When the (010) face of orthorhombic zirconium diarsenide (ZrAs2) in Pnma (3.6 Å thick) is calculated with DFT (PBEsol), the calculated band gap is 0.00 eV.

We ran HSE06@PBE on monoclinic Ga3Al2As3P2 in Cm and found that its calculated band gap is 2.05 eV.

We ran r2SCAN+rVV10 on the (110) face of monoclinic HfSnO4 in C2/m (11.3 Å thick) and found that its calculated band gap is 2.84 eV.

When a free-standing 2D crystal of orthorhombic WMoS4 in Pmmn (1L) is calculated with HSEsol, the calculated band gap is 2.39 eV. When WMoS4 (alloy, P63/mmc) is measured, the band gap is 2.2 eV (1 layer, 300 K, scanning tunnelling spectroscopy).

When a (110) film of GaAs (about 8 Å thick, with P for the outermost As) is calculated with MS2, the calculated band gap is 1.29 eV.

We ran HSE06 hybrid DFT on the (010) face of monoclinic sodium sulfhydrate (NaHS) in P2_1/m (9.0 Å thick) and found that its calculated band gap is 4.21 eV.

When monoclinic Ga2AlBP4 in Pm is calculated with PBEsol0, the calculated band gap is 2.02 eV.

We ran PBE0@PBE on a free-standing 2D crystal of trigonal zirconium(IV) molybdate (ZrMo2O8) in P-3m1 (1L) and found that its calculated band gap is 5.75 eV.